First-principles data

When unstrained LiNbO3 (R3c) is measured, the smallest direct gap is 3.8 eV (single crystal, optical absorption). When rhombohedral LN (space group R3c) ((10-10) plane strained biaxially by +0.8%) is calculated with DFT (PBEsol), the calculated direct gap E_g,dir is 3.425 eV. We ran DFT-LDA on gallium(II) sulfide (space group R-3m) (ε_biax = +2.4% in the (0001) plane, all other strains zero) and found that its conduction-band effective mass is 0.17 m_e. When calcium nickel rhenium selenide (Ca3NiReSe7) (space group I4mm) (at 3 GPa) is calculated with DFT (PBEsol), the mean atomic volume is 21.5 Å^3/atom. We ran PET-OMat-S (machine-learned potential) on ordered Ge0.1875Si0.8125 (space group Pm) ((001) plane strained biaxially by -0.75%) and found that its mean atomic volume is 20.7 Å^3/atom. We ran rev-vdW-DF2 on ruthenium nickel germanide (RuNiGe) (space group P6_3/mmc) (remark: doubtful: it includes the strain energy of another functional's geometry) and found that its formation enthalpy is -0.08 eV/atom. In the lab, MgZnO2 (alloy, P63mc) shows a band gap of 4.5 eV (film). We ran HSE06@PBE on MgZnO2 (space group Pm) and found that its calculated direct gap E_g,dir is 3.574 eV. When Ge2VSbTe5 (space group P3m1) ((0001) plane strained biaxially by -2.25%) is calculated with SCAN, the net magnetization is 0.24 Bohr magnetons per atom. When a 2D form of ordered Hf0.5Ti0.5SSe (both in-plane lattice constants changed by +0.8%) is calculated with revTPSS, the ionization potential (IP) is 5.76 eV. When Sr3AsBi (space group Pm-3m) is calculated with PBE+D3(BJ), the mean atomic volume is 39.7 Å^3/atom. We ran MACE-MPA-0 (machine-learned potential) on ordered Ga0.5Al0.5P (space group P3m1) and found that its mean atomic volume is 20.9 Å^3/atom. We ran MACE-MPA-0 (machine-learned potential) on PbGe (space group P63mc) (remark: without LO-TO splitting) and found that its highest optical phonon frequency at Γ is 161 cm⁻¹. We ran DFT (PBE) on magnesium copper zinc oxide (Mg2CuZnO4) (space group P4mm) and found that its formation enthalpy is -1.78 eV/atom. We ran DFT (PBEsol) on TiSi2O6 (space group C2) ((100) plane strained biaxially by +1%) and found that its mean atomic volume is 15.0 Å^3/atom. When TiSiC2 (space group P3m1) is calculated with DFT (PBE), the mean atomic volume is 11.8 Å^3/atom. As measured, CsI (Pm-3m) has a volume of 47.62 Å³/atom (diffraction). When rocksalt cesium iodide is calculated with DFT (PBEsol), the mean atomic volume is 55.6 Å^3/atom. When ordered Sn0.125Ge0.125Si0.75 (space group R3m) (ε_biax = +3.6% in the (0001) plane, all other strains zero) is calculated with GFN1-xTB (tight binding) (remark: without LO-TO splitting), the highest optical phonon frequency at Γ is 404 cm⁻¹. When In2S2Te (space group I4_1md) is calculated with TPSS, the conduction-band effective mass is 0.25 m_e. We ran PBE0@PBE on rubidium palladium selenide (Rb2Pd3Se4) (space group Fddd) and found that its calculated E_gap is 2.54 eV. When manganese tin chloride (MnSnCl6) (space group R3) (ε_biax = +3% in the (0001) plane, all other strains zero) is calculated with HSE06 hybrid DFT, the calculated E_gap is 3.17 eV. We ran DFT (PBE) on Sc3InN4 (space group Pm-3m) and found that its Voigt–Reuss–Hill shear modulus is 130.0 GPa, its Hill Young's modulus E_H is 317.0 GPa, its elastic constant C11 is 334.6 GPa, its elastic constant C12 is 115.2 GPa and its elastic constant C44 is 145.6 GPa. When vanadium tantalum oxide (VTaO4) (space group Cmmm) (+1.2% uniaxial deformation along [001]) is calculated with DFT (PBE), the a-axis length is 6.592 Å, the length of lattice vector b is 6.713 Å, the cell length c is 3.072 Å, the density is 7.227 g/cm³, the mean nearest-neighbour distance is 2.004 Å and the shortest V–neighbor distance in the first coordination shell is 2.015 Å. When LuTaO4 (space group Cmmm) is calculated with DFT (PBE) (remark: doubtful), the conduction-band effective mass is 0.96 m_e. We ran DFT (PBE) on Mg2Au3Zn (space group R-3m) and found that its frequency of the lowest Γ-point optical mode (negative values denote imaginary frequencies) is -53.18 cm⁻¹. Measurements on unstrained MoP (P-6m2) find a volume of 14.35 Å³/atom (diffraction). When molybdenum phosphide (space group P6_3/mmc) (-3% uniaxial deformation along [1-100]) is calculated with PET-OMAD-S (machine-learned potential), the mean atomic volume is 13.9 Å^3/atom.